When BaCaTi2O6 (space group P4mm) (+3% biaxial strain in the (001) plane, other dimensions held) is calculated with MACE-MPA-0 (machine-learned potential), the elastic strain energy is 25.13 meV per atom and the average in-plane stress (σxx + σyy)/2 (tensile > 0) is 9.674 GPa. When La4310 (La₄Ni₃O₁₀) (space group I4/mmm) (+1.6% biaxial strain in (001), no Poisson relaxation) is calculated with PBEsol, the density of states within about 0.4 eV of the Fermi energy is 0.251 states/eV per atom, the elastic strain energy is 6.859 meV per atom and the average in-plane stress (σxx + σyy)/2 (tensile > 0) is 6.169 GPa. When TiTaCo₃Al₃ (space group P4̄m2) is calculated with PBEsol, the density of states within about 0.2 eV of the Fermi energy is 1.065 states/eV per atom, the spin polarisation in the vicinity of the Fermi level is -0.90 % and the maximum site-projected spin moment is 0.128 Bohr magnetons. When Mg₃SnO (space group Pm3̄m) is calculated with PBE, the Hill shear modulus is 44.84 GPa, the VRH-averaged elastic modulus E is 110.7 GPa, the second-order elastic constant C11 is 122.4 GPa, the second-order elastic constant C12 is 43.25 GPa and the second-order elastic constant C44 is 48.75 GPa. We ran r2SCAN on Ti₂N₂O (space group Cmc2₁) (-3% uniaxial deformation along [100]) and found that its calculated minimum direct band gap is 2.514 eV. We ran r2SCAN+D3(BJ) on W₂V₂S₅Te₃ (space group Cm) ((100) in-plane biaxial strain of -1.2%) and found that its cell volume per atom is 19.9 Å³/atom. We ran rSCAN on a sheet of cadmium(II) oxide (CdO) (ε_biax = -1.2% in plane) and found that its ionization energy is 4.06 eV. When GaBAs₂ (space group R3m) ((0001) in-plane biaxial strain of -1.5%) is calculated with PBE (remark: doubtful: so small a gap may close between the k-points), the calculated energy gap is 0.08 eV. When monoclinic sodium hydroxide is calculated with PBE, the cell volume per atom is 11.1 Å³/atom. Experiment gives NaOH (P21/m) a volume of 10.98 Å³/atom (diffraction). When LuVHg (space group Fmm2) ((010) in-plane biaxial strain of -3%) is calculated with MACE-MPA-0 (machine-learned potential), the cell volume per atom is 20.0 Å³/atom. When HfWSi₄ (space group Amm2) is calculated with PET-OMat-S (machine-learned potential), the compression modulus is 151 GPa. When WReTe₄ (space group P6̄m2) (external pressure of 6 GPa) is calculated with r2SCAN+rVV10, the cell volume per atom is 23.3 Å³/atom. We ran PBE on a sheet of CoSb₂Se₄ and found that its magnetic moment per atom is 0.14 μ_B/atom. We ran PBE on L10 MnGa ((001) in-plane biaxial strain of +1.5%) and found that its cell volume per atom is 13.6 Å³/atom. When MoSSe (space group P-6m2) is calculated with PW91, the calculated energy gap is 0.64 eV. In experiments on MoSSe (P3m1), the optical gap is 1.68 eV (film, 1 layer, photoluminescence). We ran r2SCAN+rVV10 on L12 ScIn₃ and found that its cell volume per atom is 22.4 Å³/atom. In the lab, it shows a volume of 22.18 Å³/atom (diffraction). We ran PBEsol on Si3Ge3N8 (space group P-6) (remark: doubtful) and found that its hole effective mass mh* harmonically averaged over directions is 3.980 m_0. When Ba₂BiTaO₆ (space group C2/m) ((100) in-plane biaxial strain of -1.5%) is calculated with PBEsol, the elastic strain energy is 6.856 meV per atom and the average in-plane stress (σxx + σyy)/2 (tensile > 0) is -4.553 GPa. We ran PBEsol on Pb₂TiSiO₆ (space group Fm3̄m) and found that its density is 8.818 g/cm³, its average nearest-neighbor distance is 2.014 Å, its length of lattice vector a is 7.616 Å and its Si-site bond length averaged over the 6 nearest neighbours is 1.825 Å. When Zn3S2Se (space group I-4m2) (-1% biaxial strain in the (001) plane) is calculated with LDA, the average electron effective mass is 0.14 m_0. When a sheet of Re₂SeS₃ is calculated with LDA, the formation enthalpy is -0.45 eV per atom. When fcc elemental silver (+1% uniaxial deformation along [001]) is calculated with PBEsol, the cell volume per atom is 16.6 Å³/atom. In the lab, unstrained Ag (Fm-3m) shows a volume of 17.06 Å³/atom (diffraction). When NiAgAl₂ (space group R3m) ((0001) in-plane biaxial strain of -1.5%) is calculated with PW91, the density of states within about 0.2 eV of the Fermi energy is 0.471 states/eV per atom, the average band velocity magnitude at EF is 5.290 10⁵ m/s and the average in-plane stress (σxx + σyy)/2 (tensile > 0) is -3.307 GPa. We ran LDA on Y₃GeN₃O₂ (space group Fmm2) ((001) in-plane biaxial strain of +1.5%) and found that its calculated energy gap is 2.23 eV. When Ni4GeSi3 (space group Cmc21) (on the lattice of Pt4GeSi3) is calculated with r2SCAN, the density of states within about 0.4 eV of the Fermi energy is 0.373 states/eV per atom. When Co3NiSi8 (space group C2/m) (+2.4% biaxial strain in the (100) plane, other dimensions held) is calculated with PBE (remark: doubtful), the elastic strain energy is 17.70 meV per atom. When BaSrNb₂O₆ (space group P4/mmm) is calculated with MACE-MPA-0 (machine-learned potential), the cell volume per atom is 13.9 Å³/atom. We ran LDA on PbSiGe2 (space group P-4m2) (-0.5% biaxial strain in the (001) plane) and found that its calculated energy gap is 0.00 eV. We ran r2SCAN+D4 on B1 sodium bromide ((001) in-plane biaxial strain of +4.5%) and found that its calculated minimum direct band gap is 4.846 eV. In experiments on unstrained NaBr (NaCl structure, Fm-3m), the band gap is 7.5 eV (approximate value). When Ga₃AlP₃Sb (space group P3m1) is calculated with PBEsol, the Hill shear modulus is 36.07 GPa, the VRH-averaged elastic modulus E is 92.59 GPa, the second-order elastic constant C11 is 117.5 GPa, the second-order elastic constant C12 is 55.71 GPa, the second-order elastic constant C13 is 33.73 GPa and the second-order elastic constant C33 is 161.8 GPa. When Ga₄PAs₃ (space group Pm) (external pressure of 1.5 GPa) is calculated with PBEsol, the calculated energy gap is 0.77 eV. In the lab, Ga4PAs3 (alloy, F-43m) shows a band gap of 1.72 eV (film, photoluminescence). When Zr₃V₂N₅ (space group R3̄m) (external pressure of 15 GPa) is calculated with MS2, the calculated energy gap is 0.00 eV.